Simulation summary

* CsO4Br (F-43m, No. 216): LDA Hill shear modulus 12.11 GPa, VRH-averaged elastic modulus E 31.53 GPa, stiffness matrix element C11 50.63 GPa, stiffness matrix element C12 14.44 GPa, stiffness matrix element C44 9.20 GPa
* rock-salt rubidium iodide: r2SCAN Hill shear modulus 5.52 GPa, VRH-averaged elastic modulus E 14.19 GPa, stiffness matrix element C11 27.60 GPa, stiffness matrix element C12 2.74 GPa, stiffness matrix element C44 2.98 GPa [experiment: shear modulus = 5.03 GPa (NaCl structure, polycrystal, 298 K, Voigt-Reuss-Hill average of single-crystal constants, from single-crystal elastic constants), Young's modulus = 13 GPa (polycrystal, 298 K), C11 = 25.8 GPa (on a single crystal), C12 = 3.77 GPa (cubic, single crystal, 300 K), C44 = 2.78 GPa (cubic, single crystal, 300 K)]
* ordered Mg0.25Hg0.75Se (P-43m, No. 215): PET-OMAD-S (machine-learned potential) Hill shear modulus 14.14 GPa, VRH-averaged elastic modulus E 38.72 GPa, maximum phonon frequency at Γ (simulation cell) 267.3 cm-1, mixing energy relative to MgSe and HgSe in the F-43m structure 9.596 meV/atom, Poisson's ratio from the Hill-averaged bulk and shear moduli 0.369, longitudinal sound velocity v_l (polycrystalline) 3.128 km/s
* La6Cd3In (Pmm2, No. 25): r2SCAN Hill shear modulus 9.25 GPa, VRH-averaged elastic modulus E 25.79 GPa, Poisson's ratio from the Hill-averaged bulk and shear moduli 0.394, longitudinal sound velocity v_l (polycrystalline) 2.812 km/s, isotropic aggregate V_S 1.175 km/s, Debye temperature from elastic constants 124.8 K